* Na$_2$BaGeO$_4$ (space group P2$_1$3): DFT-HSE06 calculated VBM–CBM gap 4.72 eV
* MgZn3Se4 (space group P-43m): DFT-HSE06 calculated VBM–CBM gap 2.64 eV
* BiInSe$_3$ (space group R-3m): DFT-HSE06 calculated VBM–CBM gap 0.88 eV; vs experiment: BiInSe3 (alloy, R-3m): band gap 0.85 eV (film, optical)
* Ba$_2$TiO$_4$ (barium orthotitanate) (space group P2$_1$/c): DFT-HSE06 calculated VBM–CBM gap 5.74 eV
* Ba12La8Ti8TaNb7O60 (space group P3m1): DFT-HSE06 calculated VBM–CBM gap 4.03 eV
* PrMoO$_4$ (space group C2/c): r2SCAN+U (remark: 4f levels left out) calculated VBM–CBM gap 1.06 eV
* Ti$_3$O$_3$N$_2$ (space group Cmcm): DFT-HSE06 calculated VBM–CBM gap 2.78 eV
* Bi$_2$TeBr (space group R-3m): DFT-HSE06 calculated VBM–CBM gap 0.07 eV